Computed values

According to r2SCAN+SOC, the point defect W_Re in hexagonal ReB2 (No. 194) (1 of 8 replaced) has a mean density of states in a window of roughly ±0.4 eV centred on E_F of 0.223 states/eV per atom.
At the DFT-PBEsol level, the point defect In_Ir in TiIrO4 (No. 65) (1 of 4 replaced) shows a mean density of states in a window of roughly ±0.4 eV centred on E_F of 0.363 states/eV per atom.
According to DFT-PBE, NiAs-type PtSb (P63/mmc) has a mean density of states in a window of roughly ±0.4 eV centred on E_F of 0.490 states/eV per atom.
At the optB88-vdW level, the point defect V_N^{×} (next to 6 Zr) in TiZr2N3 (No. 164) (24 atoms/cell) shows a mean density of states in a window of roughly ±0.4 eV centred on E_F of 0.412 states/eV per atom.
According to DFT (LDA), the point defect Ga_Sn in Zr2CSn MAX phase (25% Ga substitution) has a mean density of states in a window of roughly ±0.4 eV centred on E_F of 0.360 states/eV per atom.
According to RPBE+D3, the point defect Ge_Al in cubic Laves phase CaAl2 (1 of 16 replaced) has a mean density of states in a window of roughly ±0.4 eV centred on E_F of 0.481 states/eV per atom.
At the DFT-PBEsol level, W substituting for Nb (site 2 of 2) in TiTaNb2C4 (P4mm) (1 in 8) shows a mean density of states in a window of roughly ±0.4 eV centred on E_F of 0.334 states/eV per atom.
At the DFT-PBEsol level, Ta2NbCo3Ge2Si (No. 38) (remark: doubtful: the average over energy may be far from the value at the Fermi level itself, and can even change the other way) shows a mean density of states in a window of roughly ±0.4 eV centred on E_F of 0.794 states/eV per atom.
At the DFT-PBE level, Mo6IrAu (No. 200) (remark: doubtful: the average over energy may be far from the value at the Fermi level itself, and can even change the other way) shows a mean density of states in a window of roughly ±0.4 eV centred on E_F of 1.037 states/eV per atom.
According to PBE+D3(BJ), NbS2 (No. 194) (remark: doubtful) has a mean density of states in a window of roughly ±0.4 eV centred on E_F of 0.682 states/eV per atom.
According to DFT-PBE, LiIn (No. 221) has a mean density of states in a window of roughly ±0.4 eV centred on E_F of 0.325 states/eV per atom.
According to DFT (LDA), HfNbO4 (P-4m2) (remark: doubtful) has a mean density of states in a window of roughly ±0.4 eV centred on E_F of 0.513 states/eV per atom.
At the DFT-r2SCAN level, Cu3SbSe4 (No. 121) shows a mean density of states in a window of roughly ±0.4 eV centred on E_F of 0.403 states/eV per atom.
At the rSCAN level, the point defect C_N in Hf3AlN (No. 63) (1 of 6 replaced) shows a mean density of states in a window of roughly ±0.4 eV centred on E_F of 0.460 states/eV per atom.
At the DFT-PBEsol level, RuRhCoAl3 (Amm2) shows a mean density of states in a window of roughly ±0.4 eV centred on E_F of 0.343 states/eV per atom.
At the DFT-r2SCAN level, the point defect V_Sn^{×} (next to 4 Sn) in Sn2GeSi (No. 156) (32 atoms/cell) shows a mean density of states in a window of roughly ±0.4 eV centred on E_F of 0.235 states/eV per atom.
At the DFT-r2SCAN level, WO2 (No. 70) shows a mean density of states in a window of roughly ±0.4 eV centred on E_F of 0.275 states/eV per atom.
According to rSCAN, the point defect P_C (site 6 of 6) in MoSiC2 (No. 156) (16.7% P substitution) has a mean density of states in a window of roughly ±0.4 eV centred on E_F of 0.477 states/eV per atom.
According to DFT-r2SCAN, a vanadium substitutional on Zr (next to 5 C and 1 N) in TiZrCN (No. 99) (25% V substitution) has a mean density of states in a window of roughly ±0.4 eV centred on E_F of 0.316 states/eV per atom.
At the DFT-PBE level, the point defect V_Ti^{×} (next to 3 C and 3 N) in Ti2CN (No. 2) (32 atoms/cell) shows a mean density of states in a window of roughly ±0.4 eV centred on E_F of 0.228 states/eV per atom.
According to SCAN, TiCrB4 (No. 191) has a mean density of states in a window of roughly ±0.4 eV centred on E_F of 0.316 states/eV per atom, a DOS spin polarization near E_F of 59.57 % and a maximum local spin moment of 2.304 Bohr magnetons.
According to DFT-PBEsol, the point defect Zr_Ta in TaSi2 (No. 70) (25% Zr substitution) has a mean density of states in a window of roughly ±0.4 eV centred on E_F of 0.311 states/eV per atom.
According to DFT (LDA), a neutral Sn-on-Se antisite (next to 3 Pt) in SnPtSe4 (P-3m1) (24-atom cell) has a mean density of states in a window of roughly ±0.4 eV centred on E_F of 0.302 states/eV per atom.
At the WC level, FeAl (No. 166) shows a mean density of states in a window of roughly ±0.4 eV centred on E_F of 1.062 states/eV per atom, a DOS spin polarization near E_F of -61.79 % and a maximum local spin moment of 0.707 Bohr magnetons. Experiment gives FeAl (Pm-3m) an ordered moment of 0 μB (for Fe).
At the DFT-PBEsol level, O substituting for P in NbAsP (C2/m) (1 in 12) shows a mean density of states in a window of roughly ±0.4 eV centred on E_F of 0.215 states/eV per atom.
At the DFT-PBE level, the point defect V_Rh^{×} in B2 MgRh (32 atoms/cell) shows a mean density of states in a window of roughly ±0.4 eV centred on E_F of 0.690 states/eV per atom.
At the DFT-PBE level, ScV4N5 (P4/mmm) shows a mean density of states in a window of roughly ±0.4 eV centred on E_F of 0.611 states/eV per atom.
At the DFT-PBEsol level, the point defect Co_Fe in Fe (No. 166) (5% Co-doped, under +4.5% (111) epitaxial strain) shows a mean density of states in a window of roughly ±0.4 eV centred on E_F of 0.881 states/eV per atom, a DOS spin polarization near E_F of 20.21 %, a total spin magnetic moment of the cell of 45.19 Bohr magnetons and a maximum local spin moment of 2.397 Bohr magnetons.
According to DFT-r2SCAN, the point defect Zr_Nb in TiNbAlC (No. 164) (12.5% Zr substitution) has a mean density of states in a window of roughly ±0.4 eV centred on E_F of 0.329 states/eV per atom.
According to DFT-PBE, Pd2Si (No. 157) has a mean density of states in a window of roughly ±0.4 eV centred on E_F of 0.221 states/eV per atom.
At the PW91 level, Ti12In2GaSn (No. 187) shows a mean density of states in a window of roughly ±0.4 eV centred on E_F of 1.133 states/eV per atom.
According to DFT-r2SCAN, Sr substituting for Ba in BaPtP (P213) (1 in 8) has a mean density of states in a window of roughly ±0.4 eV centred on E_F of 0.372 states/eV per atom.